First-principles data

When W3TiSi2C6 (P31m) is calculated with rSCAN (remark: doubtful: it includes the strain energy of another functional's geometry), the enthalpy of mixing ΔH$_{mix}$ from the P3m1 end members WSiC$_2$ and WTiC$_2$ is 217.8 meV atom⁻¹.
We ran DFT (PBE) on the (0001) surface of TaGe2 (P6222) (6.8 Å film) and found that its mean nearest-neighbour distance is 2.670 angstrom, its film thickness t from the outermost nuclear positions is 4.893 angstrom and its minimum interatomic distance is 2.593 angstrom.
When Hf$_\text{W}$ in Ta$_2$WMoN$_4$ (P$\bar{6}$m2) (1-in-4 replacement) is calculated with SevenNet-l3i5 (machine-learned potential), the substitutional energy is -3.14 eV.
When pyrite-type tin dioxide (001) (Pa$\bar{3}$) (10.3 Å thick film) is calculated with DFT (PBE), the conduction band minimum below the vacuum level is 6.82 eV. As measured, SnO2 (P42/mnm) has an electron affinity of 4.8 eV.
When Ta$_5$NbC$_6$ (100) (C2/m) (9.4 Å thick film) is calculated with r2SCAN meta-GGA, the average DOS within approximately ±0.2 eV of the Fermi level is 0.340 states/eV per atom.
When ZrGeO4 (Cmmm) is calculated with MACE-MPA-0 (machine-learned potential) (remark: without LO-TO splitting), the highest-frequency Γ mode without LO–TO splitting is 742 cm^-1. Measurements on ZrGeO4 (I41/a) find a highest zone-centre phonon of 802 cm⁻¹ (powder, Raman spectroscopy).
We ran optB86b-vdW on the (100) surface of rutile (titanium dioxide) (11.5 Å thick film) and found that its ionization potential (IP) is 7.81 eV. Measurements on TiO2 (P42/mnm) find an ionisation energy of 8 eV ((110) face).
We ran DFT (PBEsol) on platinum digermanide (001) (Pnnm) (7.3 Å thick film) and found that its average DOS within approximately ±0.2 eV of the Fermi level is 0.528 states/eV per atom.